According to r2SCAN meta-GGA, Sc2Fe3Si (P63/mmc) has a density of 5.46 g/cm³, an energy above competing phases of -47 meV/atom, a cohesive energy of 4.89 eV/atom and a states at Fermi level of 0.20 per eV per atom.

At the HSE06 hybrid DFT level, NaPdPS4 (I4/mcm) shows a theoretical band gap of 2.18 eV.

According to r2SCAN meta-GGA, BaCa2MgSi2O8 (P-3) has an electronic permittivity by r2SCAN of 3.14.

At the r2SCAN meta-GGA level, a (1 1 1) slab of Hf2CuSi2 (P4/mbm) shows a work function of 4.21 eV.

According to G0W0 from r2SCAN (with r2SCAN's spin-orbit coupling added), Mg2Ge3O8 (P63mc) has a theoretical least direct gap by G0W0 with spin-orbit coupling of 5.81 eV and a theoretical excess of the least direct gap over the band gap by G0W0 with spin-orbit coupling of 0.04 eV.

According to r2SCAN meta-GGA, SrNdPt4 (F-43m) has a ratio of the second-greatest to the greatest of the three principal plasma energies of 1, a share of sunlight that a flat surface absorbs of 40 %, a transmittance of daylight through a film 10 nm thick of 25 %, a plasmonic quality −ε1/ε2 at 633 nm of 0.15, a reflectance at 633 nm of 59 % and a contrast of the reflectance between polarisations at 633 nm of 0 points.

According to r2SCAN+rVV10, AuGeTe (Pmn21) has a volume of 25.6 Å³/atom.

At the r2SCAN+U with independent particles and HSE06's gap level, Fe7O4(PO4)4 (P-1) (gap: HSE06, wavelength: 589, thickness: 200) shows an absorption coefficient at 589 nm of 1.67 per μm, a limiting solar efficiency of a film 200 nm thick of 18.4 % and an electronic permittivity by independent particles of 4.20.

According to r2SCAN+U, CuMg30MnO32 (P4/mmm) has a bulk modulus of 166 GPa.

At the HSE06 hybrid DFT level, SrZrSe3 (Pnma) shows a theoretical least direct gap of 0.83 eV.

At the r2SCAN meta-GGA level, Cd2Ge2As3P (C2) shows an electronic permittivity by r2SCAN of 13.60.

When YbMg2Bi2 (P-3m1) is measured, the band gap is 0.3 eV (powder, thermal gap from Arrhenius fit of intrinsic resistivity). At the HSE06 hybrid DFT level, YbMg2Bi2 (P-3m1) shows a theoretical band gap of 0.81 eV.

According to linear response in r2SCAN, MoRu3 (P63/mmc) has an electron-phonon coupling λ in r2SCAN, with any correction for spin-orbit coupling of 0.77.

At the r2SCAN meta-GGA level, a (1 1 -1) slab of CaCu2SiSeS3 (Cm) shows a surface energy of 0.50 J/m2.

According to r2SCAN meta-GGA, SrPtO3 (Pm-3m) has a ratio of the second-greatest to the greatest of the three principal plasma energies of 1, a share of sunlight that a flat surface absorbs of 54 %, a transmittance of daylight through a film 200 nm thick of 1 %, a plasmonic quality −ε1/ε2 at 555 nm of 0.31, a reflectance at 555 nm of 30 % and a contrast of the reflectance between polarisations at 555 nm of 0 points.

According to r2SCAN meta-GGA, Li2ZnGeO4 (Pc) has an electronic permittivity of 3.09, a lowest optical vibration at Γ of 116 cm⁻¹, a highest vibration at Γ, with the longitudinal shift of 814 cm⁻¹ and a mean frequency of the polar vibrations of 382 cm⁻¹.

According to Eliashberg theory (on r2SCAN's linear response, with PBEsol's spin-orbit correction), NiPtSi2 (Pmc21) has a Sommerfeld coefficient γ in r2SCAN, with any correction for spin-orbit coupling of 2.71 mJ/(mol K²), a superconducting temperature by anisotropic Eliashberg theory in r2SCAN, with any correction for spin-orbit coupling of 0.0 K, an electron-phonon coupling λ of 0.27, a superconducting temperature by isotropic Eliashberg theory of 0.0 K, a product of λ and the phonons' mean square energy in r2SCAN, with any correction for spin-orbit coupling of 174 meV² and a logarithmic mean energy of the phonons that couple in r2SCAN, with any correction for spin-orbit coupling of 18.9 meV.

At the HSEsol level, GaPSe2S2 (P222) shows a formation energy of -0.40 eV/atom.

According to r2SCAN+rVV10, Hg2ZnTe2S (Cmc21) has a volume of 28.9 Å³/atom.

At the r2SCAN meta-GGA level, a (2 1 0) slab of Nb6InSb (Pm-3) shows a work function of 4.03 eV.

At the r2SCAN+rVV10 level, RbCeTe2 (R-3m) shows a largest atomic moment of 1.04 μB, a magnetisation of 0.00 T and a lead of parallel spins over the best other order of -1 meV per magnetic atom.

According to r2SCAN+rVV10, a (1 1 -1) slab of Cs2PSe5 (P-1) has a surface energy of 0.23 J/m2.

According to r2SCAN meta-GGA, Ca2ZrO4 (Pbca) (temperature: 300) has a lattice thermal conductivity in its best direction at 300 K by the Boltzmann equation in r2SCAN of 5.11 W/(m K), a mean lattice thermal conductivity with one isotope of each element at 300 K by the Boltzmann equation in r2SCAN of 4.72 W/(m K), a share of the heat-carrying phonons' scattering that is by four-phonon collisions at 300 K by the Boltzmann equation in r2SCAN of 8.8 %, a free path beyond which half of the heat is carried at 300 K by the Boltzmann equation in r2SCAN of 24.1 nm, a lattice thermal conductivity along a at 300 K by the Boltzmann equation in r2SCAN of 5.11 W/(m K) and a lattice thermal conductivity along b at 300 K by the Boltzmann equation in r2SCAN of 4.40 W/(m K).

At the r2SCAN, from the optical spectrum level, Co3Ga2Ge (Cmmm) shows a plasma energy of the free electrons of 5.59 eV.

At the r2SCAN meta-GGA level, K3Tl4Te4 (Immm) shows a least plasma energy over polarisations of 1.78 eV, a ratio of the second-greatest to the greatest of the three principal plasma energies of 1, a share of sunlight that a flat surface absorbs of 71 %, a transmittance of daylight through a film 200 nm thick of 2 %, a plasmonic quality −ε1/ε2 at 555 nm of 0.00 and a reflectance at 555 nm of 28 %.

At the r2SCAN+rVV10 level, Ag2SnSe2S (Cmc21) shows a formation energy of -0.27 eV/atom.

At the r2SCAN's bands fitted to HSE06's (with spin-orbit coupling) level, Li3N (P63/mmc) shows a band gap of the bands used, in HSE06 with spin-orbit coupling of 2.30 eV.

At the r2SCAN meta-GGA level, a (3 1 0) slab of Zr8C3O2 (C2/m) shows a work function of 3.09 eV.

At the r2SCAN meta-GGA level, a (0 0 1) slab of WAl (P4/nmm) shows a work function of 3.66 eV.

At the r2SCAN meta-GGA level, a (0001) slab of Sc6IrO12 (R-3) shows an ionization potential of 6.33 eV.

According to an optimally tuned hybrid (PBE-based, with a spin-orbit correction), Mg2Al2Se3S2 (P-3m1) has a theoretical excess of the least direct gap over the band gap, by the optimally tuned hybrid of 0.00 eV.

At the r2SCAN with the coupling to phonons level, LiPd3In4 (Im-3m) shows a Sommerfeld coefficient γ in r2SCAN of 7.86 mJ/(mol K²).